1. SiP (P-3m1), +2% biaxial strain in (0001), no Poisson relaxation: optB88-vdW computed minimum direct band gap 1.399 eV; vs experimental value: unstrained SiP (Cmc21): band gap 1.71 eV
2. SrBi2ZrO6 (R-3): DFT (PBEsol) (remark: doubtful) direction-averaged hole mass mh (harmonic mean) 1.163 m0
3. Ga2Te5 (I4/m), +1.2% uniaxial strain along [001]: PET-OMAD-S (machine-learned potential) mean atomic volume 30.3 Å^3/atom
4. PbSiGe2 (Pmm2): DFT (r2SCAN) (remark: metallic, and in good metals electrons carry most of the heat; the lattice part leaves out scattering by electrons, so may be too high) lowest zone-center optical phonon frequency (negative if imaginary) 57.06 1/cm, Tr(κL)/3 at 300 K 25.63 W m-1 K-1, direction-averaged lattice contribution to the thermal conductivity at 300 K with every element isotopically pure 27.22 W m-1 K-1
5. TaWV2S8 (Pmm2): r2SCAN+D3(BJ) lowest zone-center optical phonon frequency (negative if imaginary) 26.36 1/cm
6. CuGe2Te3 (Imm2): hybrid DFT (HSE06) ΔHf -0.03 eV per atom
7. NaBiF4 (I41/amd): hybrid DFT (HSE06) compression modulus 63 GPa
8. InScO3 (R32): HISS computed energy band gap 5.44 eV
9. BeCdHg2Te4 (P-42m): DFT (PBEsol) (remark: doubtful) κL along the c axis at 300 K 1.513 W m-1 K-1
10. Ba4AsI5 (C2/m), in the unit cell of Pb4AsI5: DFT (r2SCAN) (remark: without LO-TO splitting) maximum zone-center phonon frequency (no LO-TO splitting) 164 1/cm
11. K2CdSnO4 (I-4): r2SCAN+D3(BJ)-ATM direction-averaged hole mass mh (harmonic mean) 1.638 m0
12. L12-ordered Fe3Pt, +1.5% (111) biaxial strain: r2SCAN+SOC mean density of states in a window of roughly ±0.2 eV centred on EF 0.705 states/eV per atom, largest atomic spin magnetic moment 3.051 μ_B, largest absolute orbital contribution to an atom's magnetic moment 0.082 μ_B; vs experimental value: unstrained Fe3Pt (Pm-3m): ordered moment 2.7 μB (for Fe)